* BaBF5 (Pmn2_1), silicon-for-boron substitution, 1 in 4: LDA calculated max. energy gap near E_F 4.225 eV, calculated HOMO-LUMO energy gap ΔE_HL 1.000 eV
* CdZn5S6 (Cm), neutral vacant sulfur site (site 4 of 6), 48-atom cell: PBEsol calculated max. energy gap near E_F 2.200 eV, calculated HOMO-LUMO energy gap ΔE_HL 2.200 eV
* glaserite-type K3ScV2O8: optB86b-vdW+U calculated max. energy gap near E_F 3.320 eV, calculated HOMO-LUMO energy gap ΔE_HL 3.320 eV
* K3Na2I5 (Immm), S substituting for I (next to 4 K and 2 Na), 1 in 15: HISS calculated max. energy gap near E_F 2.596 eV, calculated HOMO-LUMO energy gap ΔE_HL 2.487 eV, net magnetic moment of the simulation cell (spin only) 1 μB, largest on-site spin moment 0.821 μB
* NaCaClBr2 (Cmcm), iodine-for-bromine substitution, 1 in 12: HSE06 calculated max. energy gap near E_F 5.070 eV, calculated HOMO-LUMO energy gap ΔE_HL 5.070 eV
* YBiO3 (R3c), antimony-for-bismuth substitution, 1 in 6: HSE06 calculated max. energy gap near E_F 4.246 eV, calculated HOMO-LUMO energy gap ΔE_HL 4.246 eV; vs experiment: YBiO3 (defective fluorite-type cubic, Fm-3m): smallest direct gap 3.6 eV (film, spectroscopic ellipsometry and optical transmission)
* TeO2 (P2_12_12_1): HSE06 calculated max. energy gap near E_F 4.236 eV, calculated HOMO-LUMO energy gap ΔE_HL 4.236 eV; vs experiment: TeO2 (α, P41212): optical gap 3.75 eV
* Th3As4 (I-43d): HSE06 calculated max. energy gap near E_F 0.612 eV, calculated HOMO-LUMO energy gap ΔE_HL 0.612 eV; vs experiment: band gap 0.43 eV (experimental value quoted from the Gmelin handbook)
* stannite-type Cu2HgSnS4: MN15 calculated max. energy gap near E_F 2.176 eV, calculated HOMO-LUMO energy gap ΔE_HL 2.176 eV; vs experiment: band gap 0.9 eV (powder, diffuse reflectance)
* SnZrBr6 (R-3): HSE06 calculated max. energy gap near E_F 2.569 eV, calculated HOMO-LUMO energy gap ΔE_HL 2.569 eV
* wolframite-type InTaO4: HISS calculated max. energy gap near E_F 6.321 eV, calculated HOMO-LUMO energy gap ΔE_HL 6.321 eV
* wurtzite GaN (P6_3mc): HSE06 calculated max. energy gap near E_F 3.200 eV, calculated HOMO-LUMO energy gap ΔE_HL 3.200 eV; vs experiment: band gap 3.44 eV (direct)
* HfSn2SiO8 (I-4m2), neutral Si vacancy, 48-atom cell: r2SCAN calculated max. energy gap near E_F 1.260 eV, calculated HOMO-LUMO energy gap ΔE_HL 1.260 eV
* α-WO3 (P4/ncc): HSE06 calculated max. energy gap near E_F 2.353 eV, calculated HOMO-LUMO energy gap ΔE_HL 2.353 eV; vs experiment: WO3 (phase not stated): band gap 2.8 eV (indirect, approximate)
* BeCd3S4 (P-43m): SOGGA11-X calculated max. energy gap near E_F 4.603 eV, calculated HOMO-LUMO energy gap ΔE_HL 4.603 eV
* BaSrMnO4 (I4mm), lead-for-strontium substitution, 1 in 4: r²SCAN+rVV10 calculated max. energy gap near E_F 0.777 eV, calculated HOMO-LUMO energy gap ΔE_HL 0.777 eV
* Ba2TiSnO6 (Fm-3m): PBEsol calculated max. energy gap near E_F 2.957 eV, calculated HOMO-LUMO energy gap ΔE_HL 2.957 eV
* ScGa3Al3N7 (Cm), neutral vacant aluminum site (site 3 of 3), 42-atom cell: HSE06 calculated max. energy gap near E_F 1.683 eV, calculated HOMO-LUMO energy gap ΔE_HL 0.773 eV, net magnetic moment of the simulation cell (spin only) 3 μB, largest on-site spin moment 0.645 μB
* CsRb2MgBr5 (Immm), neutral rubidium antisite on the cesium site, 36-atom cell: DD-PBE0 calculated max. energy gap near E_F 6.679 eV, calculated HOMO-LUMO energy gap ΔE_HL 6.679 eV
* CaMn2NAs (Cmcm), neutral vacant arsenic site, 30-atom cell: HSE06 calculated max. energy gap near E_F 0.360 eV, calculated HOMO-LUMO energy gap ΔE_HL 0.360 eV, net magnetic moment of the simulation cell (spin only) 1 μB, largest on-site spin moment 3.731 μB
* Ag3PS4 (Pmn2_1), molybdenum-for-phosphorus substitution, 1 in 4: r2SCAN calculated max. energy gap near E_F 0.577 eV, calculated HOMO-LUMO energy gap ΔE_HL 0.199 eV; vs experiment: undoped Ag3PS4 (Pmn21): optical gap 2.43 eV (at room temperature, by diffuse reflectance)
* pseudobrookite MgTi2O5, copper-for-titanium substitution, 25% Cu: HLE17 calculated max. energy gap near E_F 1.556 eV, calculated HOMO-LUMO energy gap ΔE_HL 0.000 eV; vs experiment: undoped MgTi2O5 (Cmcm): band gap 3.6 eV (298 K)
* Zr3S4Se2 (P-3m1): DD-r²SCANH calculated max. energy gap near E_F 1.432 eV, calculated HOMO-LUMO energy gap ΔE_HL 1.432 eV
* alpha-Si3N4 (P31c), rhenium-for-silicon substitution (site 1 of 2), 1 in 12: HSE06 calculated max. energy gap near E_F 1.758 eV, calculated HOMO-LUMO energy gap ΔE_HL 1.758 eV, net magnetic moment of the simulation cell (spin only) 1 μB; vs experiment: undoped Si3N4 (P31c): optical gap 5.6 eV (powder, diffuse reflectance edge)
* ordered In0.6Ga0.4Sb (Cm), neutral oxygen in an interstitial position, 30-atom cell: HSE06 calculated max. energy gap near E_F 0.543 eV, calculated HOMO-LUMO energy gap ΔE_HL 0.543 eV
* Mg6NiO8 (Fm-3m), neutral vacant oxygen site (6-fold site), 60-atom cell: HSE06 calculated max. energy gap near E_F 1.703 eV, net magnetic moment of the simulation cell (spin only) 2 μB, largest on-site spin moment 0.651 μB
* AgFeZr2F11 (C2/m), hafnium-for-zirconium substitution, 1 in 4: HSE06 (remark: doubtful) calculated max. energy gap near E_F 3.803 eV
* BaBiBO4 (P-1), neutral vacant boron site, 28-atom cell: r2SCAN (remark: doubtful) calculated max. energy gap near E_F 1.688 eV
* ordered GaSe0.75S0.25 (Pmn2_1), neutral vacant selenium site (site 2 of 3), 32-atom cell: TASK calculated max. energy gap near E_F 0.880 eV, calculated HOMO-LUMO energy gap ΔE_HL 0.880 eV
* RbAlS2 (C2), Zn substituting for Al (site 1 of 2), 12.5% Zn: HSE06 calculated max. energy gap near E_F 3.852 eV, net magnetic moment of the simulation cell (spin only) 1 μB, largest on-site spin moment 0.149 μB
* Sc2Mn2O7 (Fd-3m), Cd substituting for Sc, 1 in 8: TM calculated max. energy gap near E_F 1.473 eV, calculated HOMO-LUMO energy gap ΔE_HL 0.000 eV
* Pb4SnZnTe6 (P1), neutral Pb vacancy (site 2 of 4), 36-atom cell: HSE06 calculated max. energy gap near E_F 0.584 eV, calculated HOMO-LUMO energy gap ΔE_HL 0.000 eV